Calculated properties

Zr$_2$Si$_3$C$_3$Sn$_2$ (P3m1) (pressurized to 4 GPa) was studied in r2SCAN, where its average volume per atom equals 16.0 Å³ per atom.
An ultrathin sheet of ReSSe (with the lattice vectors of WSSe) was studied in PBEsol (remark: doubtful), where its work function φ equals 4.28 eV.
HfWNi2 (Pmmm) was studied in PBEsol, where its D$_{calc}$ equals 14.27 g/cm^3, its mean NN distance equals 2.619 angstrom, its lattice constant a equals 2.749 angstrom, its b-axis lattice constant equals 3.694 angstrom, its c lattice constant equals 5.496 angstrom and its ⟨d$_{NN}$⟩ (Ni site, 14-fold coordination) equals 2.846 angstrom.
Within rVV10, SnPBr (P3m1) (remark: without LO-TO splitting) is found to have a highest Γ-point phonon frequency of 289 cm⁻¹.
ordered K$_{0.5}$Rb$_{0.5}$Au (Fm$\bar{3}$m) was studied in PBEsol+D3, where its softest optical mode frequency at q = 0 (negative if unstable) equals 54.06 cm⁻¹.
PdNi3Ag2Sn2 (Pm) was studied in revTPSS, where its calculated energy band gap equals 0.00 eV.
Ti$_2$V$_2$Si$_3$Hf (Pm) was studied in PBE+SOC, where its DOS near E$_F$ (about ±0.2 eV) equals 0.815 states/eV per atom.
defect chalcopyrite Ga$_2$ZnSe$_4$ (biaxially strained by -1% in the (001) plane) was studied in PBEsol, where its ε(0) equals 11.0.
Within GW (G0W0 from LDA), AlBN$_2$ (P$\bar{6}$m2) is found to have a calculated min. direct gap of 3.845 eV.
Within PBE, double perovskite RuLa$_2$LiO$_6$ (biaxially strained by -2.25% in the (010) plane) is found to have a lattice constant a of 5.438 angstrom, a b-axis lattice constant of 5.962 angstrom, a c lattice constant of 9.408 angstrom, a D$_{calc}$ of 6.417 g/cm^3, a mean NN distance of 2.061 angstrom and a min. Ru–1NN distance of 1.957 angstrom. When RuLa2LiO6 (P21/c) is measured, a = 5.553, b = 5.601 Å (295 K, powder X-ray diffraction, on the paper's own axes).
ZrHfGe$_2$O$_8$ (I$\bar{4}$) (-0.5% [110] uniaxial strain) was studied in PBE, where its average volume per atom equals 10.6 Å³ per atom.
Within PBEsol, TiMo2C3 (P-6m2) (+4.5% biaxial strain in the (0001) plane, other dimensions held) is found to have a calculated energy band gap of 0.00 eV.
Al$_4$Ag$_2$NbMo (Pmm2) (biaxially strained by -0.8% in the (100) plane) was studied in PBEsol, where its longest Ag–neighbour distance in the first coordination sphere equals 2.912 angstrom and its strain perpendicular to the (100) plane equals 1.012 %.
Within PBE+D3, HgCuAgI$_4$ (P222) is found to have a direction-averaged hole mass m$_h$ (harmonic mean) of 0.579 m_0.
Within LDA, calcite-type GaBO$_3$ (biaxially strained by +3% in the (10$\bar{1}$0) plane) is found to have a conduction-band effective mass of 0.56 m_0.
Sn$_2$N$_2$S (P6$_3$/mmc) was studied in r2SCAN, where its softest optical mode frequency at q = 0 (negative if unstable) equals -86.23 cm⁻¹.